L12 Tl3Yb; PBEsol (remark: doubtful: two programs disagree under PBEsol); formation energy per atom -0.33 eV atom⁻¹; vs measured: formation enthalpy -26.21 kcal/mol (AuCu3 type, 298 K, DTA)
Au2KRb3Sb2 (Pm, No. 6); r2SCAN; unit cell dimension a 6.564 angstrom; cell length b 6.856 angstrom; lattice parameter c 6.918 angstrom
GaInIr2(1 1 0) surface (P4/mmm, No. 123), film thickness 6.3 Å; PBEsol; specific surface energy 1.74 J/m²
Mo3W2S10 (Cm, No. 8), two-dimensional crystal, 1 layer thick; r²SCAN+rVV10; calculated band-gap energy 1.82 eV; vs measured: Mo0.6W0.4S2 (alloy, P63/mmc): optical gap 1.83 eV (film, 5.2 nm, A exciton peak in optical transmission)
Pd2NbZr3(1 1 0) surface (P4/mmm, No. 123), film thickness 9.5 Å; r²SCAN+D3(BJ); density of states N(E) averaged over approximately EF ± 0.2 eV 1.182 states/eV per atom
CuCo3Nb2 (R-3m, No. 166), V_Nb^0, 24-atom supercell, elemental reference states; r2SCAN (remark: doubtful: the cells may be in different spin or electronic states, so their differences needn't come from the stated change); E_f 0.29 eV
Hf2Rh2Au (P4/mbm); MACE-MPA-0 (machine-learned potential); lowest optical-branch frequency at the BZ center (negative for an imaginary mode) 32.58 cm⁻¹
BiSc4SbS2 (C2/c, No. 15); vdW-DF3-opt2; atomic volume 21.7 Å3/atom